compound & space group & system & functional & remark & result & experiment \\
\hline
trigonal NdGeTaO6 & P312 & - & r²SCANh & - & high-frequency dielectric constant 3.87; lowest optical phonon frequency at Γ 95 cm^-1; highest phonon frequency at Γ with the non-analytical term correction 778 cm^-1 & - \\
CsVW2S6 & P-62m & temperature: 300 & r²SCAN+rVV10 & - & largest principal value of the r2SCAN BTE lattice thermal conductivity tensor at 300 K 10.00 W m-1 K-1; average lattice thermal conductivity κ_L at 300 K without isotope scattering (Boltzmann transport equation, r2SCAN) 7.13 W m-1 K-1; relative weight of four-phonon processes in the scattering of heat-conducting phonons at 300 K (r2SCAN Boltzmann transport) 10.7 %; phonon mean free path at which the normalized cumulative κ_L reaches 0.5 (BTE with r2SCAN, T = 300 K) 46.8 nm; κ_ph,a (300 K, r2SCAN BTE) 10.00 W m-1 K-1; BTE-calculated b-direction phonon thermal conductivity κ_ph at 300 K in r2SCAN 10.00 W m-1 K-1 & - \\
rhombohedral Ag3Mg2O3 & R-3m & - & r2SCAN & - & bulk modulus 132 GPa & - \\
monoclinic Sr5Ca4MgTe10 & P2/m & - & r2SCAN & - & ΔH_f -1.87 eV/atom & - \\
orthorhombic AgIr3O8 & Cmmm & - & r2SCAN & - & net spin moment 0.00 Bohr magnetons per atom & - \\
tetragonal CsZnP & I4/mmm & - & HSE06 & - & calculated E_gap 1.57 eV & - \\
spinel MgAl2S4 & - & - & G₀W₀@r²SCAN & - & calculated smallest direct gap from G0W0 with spin-orbit coupling 4.31 eV; calculated energy difference between the lowest direct and fundamental quasiparticle gaps (G₀W₀ including spin–orbit coupling) 0.06 eV & - \\
rhombohedral Co2CrRh3S8 & R-3m & - & r²SCAN+rVV10 & - & modulus of rigidity (G) 50 GPa; elastic modulus 129 GPa & - \\
Li2MgZnAs2 & P-4m2 & - & a fit to the RPA's screening (on r²SCAN's bands) & - & screening wave vector 1.17 Å⁻¹ & - \\
hexagonal MnScO3 & - & - & r²SCAN+U & - & ΔH_f -3.00 eV/atom & - \\
tetragonal CaAg6 & I4/mmm & - & r2SCAN & - & crystallographic density D_x 8.31 g/cm^3; E_hull (compound itself excluded from the hull) 9 meV per atom; cohesive energy 2.89 eV/atom; total density of states (TDOS) at E_F 0.33 per eV per atom & - \\
cubic CaMg2 & Fd-3m & - & PBEsol & - & bulk modulus 31 GPa & CaMg2 (P63/mmc): bulk modulus 31.5 GPa (single crystal, Hill average of measured single-crystal elastic constants) \\
rhombohedral Y2CS & R-3m & - & HSE06 & - & volume 18.9 Å³/atom & - \\
cubic BaCeAs2 & Fd-3m & - & HSE06 & - & calculated direct gap E_g^dir 0.95 eV & - \\
trigonal SrGe3Si4 & P-3m1 & - & r2SCAN & - & volume 22.6 Å³/atom & - \\
AgInTe2 & Pna21 & - & HSE06 & - & calculated E_gap 1.07 eV & AgInTe2 (I-42d): band gap 1.0 eV (approximate) \\
rhombohedral PbSc2Se4 & R-3m & gap: HSE06, wavelength: 365, period: 100, width: 30, height: 150 & Meep, on r²SCAN with the gap of HSE06 & - & 365 nm extinction ratio as a wire-grid polarizer 47.4 dB; wire-grid polarizer transmittance at 365 nm 55 % & - \\
tetragonal CdIn & I41md & - & PBEsol & - & calculated E_gap 0.00 eV & - \\
TbBeGeH & P4/nmm & - & r2SCAN & - & volume 13.8 Å³/atom & - \\
hexagonal WCrSi4 (0001) & P6422 & no spin & r2SCAN & may be polar & surface energy γ 2.04 J/m^2 & - \\
orthorhombic CaSiN2 & Pna21 & - & r2SCAN & - & ε_s 11.3 & - \\
monoclinic ordered Ta0.5Nb0.5Si2P4 & Pm & - & r²SCAN+D4 & - & bulk modulus 51 GPa & - \\
rutile SnO2 (310) & P42/mnm & - & r2SCAN & - & surface energy γ 1.64 J/m^2 & - \\
Hf3TiNi4Ge4 & I-42m & (105) surface, no spin & r2SCAN & - & surface energy γ 2.44 J/m^2 & - \\